First-principles data

1. Ni4AgIn (space group F-43m), Fe atom occupying a Ni lattice site, site fraction 1/16: DFT-PBEsol (remark: doubtful) change in volume per atom 0.506 %
2. wolfram (space group Im-3m): r2SCAN+D3(BJ)-ATM+SOC volume 16 Å³ per atom; vs experimental value: volume 15.85 Å³/atom (diffraction)
3. Ag5Al3 (space group I4mm), Li substituting for Ag (site 2 of 4), 10% Li: DFT-r2SCAN density of states within about 0.4 eV of the Fermi level 0.227 states/eV per atom
4. KNa2VO4(100) (space group I-42m), 14.3-Å-thick slab: r2SCAN+rVV10 calculated band gap 3.8 eV
5. Pb2GeTeSe2 (space group C2/m): WC (remark: doubtful: it includes the strain energy of another functional's geometry) energy of mixing from Pb2GeTe3 and Pb2GeSe3 in the Immm structure 3.558 meV/atom
6. Li2ZnGeSe4 (space group Pc), Sb substituting for Se (site 3 of 4), 1 in 16: DFT-PBEsol net spin moment of the cell 1 μB, largest spin moment on one atom 0.304 μB
7. GeSeTe (space group C2/m), atomically thin sheet, 1 ML: PBEsol+D3(BJ) (remark: doubtful: it includes the strain energy of another functional's geometry) formation energy 0.1 eV per atom
8. YScO3 (space group R3), neutral O vacancy (site 2 of 2), 30-atom cell: DFT-HSE06 mean outward shift of the defect site's first shell of neighbours 0.060 Å, largest shift of a host atom 0.122 Å